First-principles data

crystal; symmetry; functional; calculated band gap [eV]; lab value
orthorhombic CsPS3; C2221, No. 20; HSE06; 3.7; -
monoclinic Ag5Pb2O6; C2/m, No. 12; r2SCAN; 0.0; Ag5Pb2O6 (P-31m): band gap 0 eV (a metal, no gap)
vacancy-ordered double perovskite Cs2PtBr6; Fm-3m, No. 225; r2SCAN+rVV10; 1.5; optical gap 1.88 eV (powder)
AgSbF6; R-3; HSE06; 4.3; -
Ba5P4; Cmce; r2SCAN+rVV10; 1.1; -
tetragonal LaOI; P4/nmm, No. 129; HSE06+D3; 4.4; band gap 4.82 eV (powder, diffuse reflectance)
cubic Pd2HfGa; Fm-3m, No. 225; PBE; 0.0; -
monoclinic FeVF6; P2/c, No. 13; r2SCAN+rVV10; 0.5; -
cubic RbI3; Pa-3, No. 205; HSE06; 2.8; -
hexagonal Na2S; P63/mmc, No. 194; HSE06; 2.8; -
trigonal TlSc2O3Cl3; P-3m1, No. 164; HSE06; 2.3; -
rhombohedral Na2Al2Si3C5; R3m, No. 160; HSE06; 1.8; -